DFT results

r²SCAN+rVV10 predicts that CdTcI2Cl4 in P-1 has a maximum local magnetic moment of 1.92 μ_B, a μ_0M_s of 0.00 T and a FM stabilisation energy against the most favourable competing order of -28.8 meV per magnetic atom.

GGA-PBEsol gives Cu2LaO4 in I4_1/a (remark: the magnetic order is undecided) a maximum local magnetic moment of 0.32 μ_B, a μ_0M_s of 0.00 T, an absolute DOS spin polarization at EF of 0.0 % and a FM stabilisation energy against the most favourable competing order of -2 meV per magnetic atom.

GGA-PBE gives GdMgRh2 in Fm-3m a maximum local magnetic moment of 6.92 μ_B, a μ_0M_s of 0.00 T, an absolute DOS spin polarization at EF of 0.0 % and a FM stabilisation energy against the most favourable competing order of -2 meV per magnetic atom.

r²SCAN predicts that AsCaFe2N in Cmcm has a maximum local magnetic moment of 2.48 μ_B, a μ_0M_s of 0.00 T, an absolute DOS spin polarization at EF of 0.0 % and a FM stabilisation energy against the most favourable competing order of -365 meV per magnetic atom.

r²SCAN predicts that CoFe5P2 in P1 has a maximum local magnetic moment of 2.77 μ_B, a μ_0M_s of 1.66 T, an absolute DOS spin polarization at EF of 54 % and a FM stabilisation energy against the most favourable competing order of 30 meV per magnetic atom.

r²SCAN predicts that MnN5V4 in C2 has a maximum local magnetic moment of 2.48 μ_B, a μ_0M_s of 0.24 T, an absolute DOS spin polarization at EF of 39 % and a FM stabilisation energy against the most favourable competing order of 70.4 meV per magnetic atom.

r²SCAN gives Ni3Ga2Se2 in R-3m (remark: the magnetic order is undecided) a maximum local magnetic moment of 0.29 μ_B, a μ_0M_s of 0.00 T, an absolute DOS spin polarization at EF of 0.0 % and a FM stabilisation energy against the most favourable competing order of -3 meV per magnetic atom.

r²SCAN+U predicts that FeO5S in C2/c has a maximum local magnetic moment of 3.30 μ_B, a μ_0M_s of 0.00 T and a FM stabilisation energy against the most favourable competing order of -16 meV per magnetic atom.

r²SCAN predicts that AsGdRh in I4_1md has a maximum local magnetic moment of 7.06 μ_B, a μ_0M_s of 0.00 T, an absolute DOS spin polarization at EF of 0.0 % and a FM stabilisation energy against the most favourable competing order of -2 meV per magnetic atom.

r²SCAN gives UTaB4 in P6/mmm (remark: the magnetic order is undecided) a maximum local magnetic moment of 0.95 μ_B, a μ_0M_s of 0.00 T, an absolute DOS spin polarization at EF of 0.0 % and a FM stabilisation energy against the most favourable competing order of -2 meV per magnetic atom.

r²SCAN predicts that CoIn in P6/mmm has a maximum local magnetic moment of 1.72 μ_B, a μ_0M_s of 0.52 T, an absolute DOS spin polarization at EF of 54 % and a FM stabilisation energy against the most favourable competing order of 8.1 meV per magnetic atom.

r²SCAN+U predicts that Cr2Nb4O13 in Cm has a maximum local magnetic moment of 2.35 μ_B, a μ_0M_s of 0.00 T and a FM stabilisation energy against the most favourable competing order of -2 meV per magnetic atom.

r²SCAN+U predicts that GeMnO6Sr2 in Fm-3m has a maximum local magnetic moment of 2.57 μ_B, a μ_0M_s of 0.00 T and a FM stabilisation energy against the most favourable competing order of -14.2 meV per magnetic atom.

r²SCAN gives CuO6SbSr2 in I4/m a maximum local magnetic moment of 0.99 μ_B, a μ_0M_s of 0.00 T and a FM stabilisation energy against the most favourable competing order of -57 meV per magnetic atom.

r²SCAN gives HfTiMn2Al2 in Imm2 a maximum local magnetic moment of 3.11 μ_B, a μ_0M_s of 0.00 T and an absolute DOS spin polarization at EF of 0.0 %.

r²SCAN predicts that Be3GdNi2 in P6/mmm has a maximum local magnetic moment of 7.12 μ_B, a μ_0M_s of 1.20 T, an absolute DOS spin polarization at EF of 10 % and a FM stabilisation energy against the most favourable competing order of 8 meV per magnetic atom.

r²SCAN+U gives BaFeO6RaW in I-4m2 a maximum local magnetic moment of 3.46 μ_B, a μ_0M_s of 0.00 T and a FM stabilisation energy against the most favourable competing order of -4 meV per magnetic atom.

r²SCAN predicts that Be2Pd2V in P4mm has a maximum local magnetic moment of 1.26 μ_B, a μ_0M_s of 0.19 T, an absolute DOS spin polarization at EF of 13 % and a FM stabilisation energy against the most favourable competing order of 3 meV per magnetic atom.

r²SCAN predicts that MnRhSe3Tl in Cmcm has a maximum local magnetic moment of 3.89 μ_B, a μ_0M_s of 0.00 T and a FM stabilisation energy against the most favourable competing order of -99 meV per magnetic atom.

r²SCAN+U gives CuMnO2 in C2/c a maximum local magnetic moment of 3.40 μ_B, a μ_0M_s of 0.00 T and a FM stabilisation energy against the most favourable competing order of -30.7 meV per magnetic atom. Experimentally, CuMnO2 (triclinic, magnetically ordered, P-1) has an ordered moment of 3.05 μB (powder, for Mn, earlier neutron diffraction).

GGA-PBEsol gives MnO2Tl in P-1 a maximum local magnetic moment of 2.95 μ_B, a μ_0M_s of 0.00 T and a FM stabilisation energy against the most favourable competing order of -121 meV per magnetic atom.

r²SCAN predicts that Cm2Mn2Ga in Immm has a maximum local magnetic moment of 7.06 μ_B, a μ_0M_s of 0.00 T, an absolute DOS spin polarization at EF of 0.0 % and a FM stabilisation energy against the most favourable competing order of -220 meV per magnetic atom.

r²SCAN+U gives F6NaNiZn in P1 a maximum local magnetic moment of 1.02 μ_B, a μ_0M_s of 0.11 T and a FM stabilisation energy against the most favourable competing order of 8.9 meV per magnetic atom.

r²SCAN+U+rVV10 gives cesium chromium trichloride in Cc a maximum local magnetic moment of 3.46 μ_B, a μ_0M_s of 0.00 T and a FM stabilisation energy against the most favourable competing order of -16 meV per magnetic atom. Experimentally, CsCrCl3 (phase not stated) has an ordered moment of 3.2 μB (for Cr, neutron diffraction).

r²SCAN+U+rVV10 gives rutile FeF2 in P42/mnm a maximum local magnetic moment of 3.44 μ_B, a μ_0M_s of 0.00 T and a FM stabilisation energy against the most favourable competing order of -20 meV per magnetic atom. In experiments on it, the ordered moment is 4 μB (for Fe, 23 K). In experiments on FeF2 (amorphous), the saturation moment per atom is 1.3 μB (film, approximate; saturated at high field, below 21 K, magnetization).

r²SCAN+U predicts that F7MnU in Imma has a maximum local magnetic moment of 4.11 μ_B, a μ_0M_s of 0.40 T and a FM stabilisation energy against the most favourable competing order of 3 meV per magnetic atom.

r²SCAN predicts that CaEu3O8Si2 in P-3m1 has a maximum local magnetic moment of 6.86 μ_B, a μ_0M_s of 1.27 T and a FM stabilisation energy against the most favourable competing order of 3 meV per magnetic atom.

r²SCAN gives GdCuOSe in P4/nmm a maximum local magnetic moment of 6.84 μ_B, a μ_0M_s of 0.00 T and a FM stabilisation energy against the most favourable competing order of -4 meV per magnetic atom.

r²SCAN gives Cr2H5K in Imm2 a maximum local magnetic moment of 2.44 μ_B, a μ_0M_s of 0.06 T, an absolute DOS spin polarization at EF of 14 % and a FM stabilisation energy against the most favourable competing order of -125.9 meV per magnetic atom.

r²SCAN predicts that I3LiV in R3c has a maximum local magnetic moment of 2.69 μ_B, a μ_0M_s of 0.23 T and a FM stabilisation energy against the most favourable competing order of 4 meV per magnetic atom.

r²SCAN gives AlLa in Cmcm a maximum local magnetic moment of 0.04 μ_B, a μ_0M_s of 0.03 T and an absolute DOS spin polarization at EF of 44 %.

r²SCAN+rVV10 gives KVO2 in I-42d a maximum local magnetic moment of 1.45 μ_B, a μ_0M_s of 0.38 T, an absolute DOS spin polarization at EF of 100 % and a FM stabilisation energy against the most favourable competing order of 16 meV per magnetic atom.